| crystal | space group | system | observed | method | mean atomic volume [Å3/atom] |
|---|---|---|---|---|---|
| zinc blende InAs | #216 | +2% equibiaxial strain in (110) | unstrained InAs (F-43m): volume = 27.79 Å³/atom (diffraction) | AM05 | 29.7 |
| hexagonal NaNbSe2 | #194 | - | volume = 20.10 Å³/atom (diffraction) | optB88-vdW | 20.9 |
| rock-salt InN | Fm-3m | - | InN (P63mc): volume = 15.39 Å³/atom (diffraction) | DFT (LDA) | 12.1 |
| cubic MgLiSn | #216 | - | - | DFT-PBEsol | 21.4 |
| L12 ScGa3 | Pm-3m | - | volume = 17.17 Å³/atom (diffraction) | SCAN | 16.9 |
| Pb2ZrTiO6 | P4mm | - | - | SevenNet-l3i5 (machine-learned potential) | 14.4 |
| orthorhombic Sn2Cd2Se3Te | #47 | +2.25% equibiaxial strain in (001) | - | PET-OMAD-S (machine-learned potential) | 26.0 |
| Cs2AgInCl6 double perovskite | - | +3% equibiaxial strain in (001) | unstrained Cs2AgInCl6 (Fm-3m): volume = 28.68 Å³/atom (213 K, diffraction) | DFT-PBEsol | 29.0 |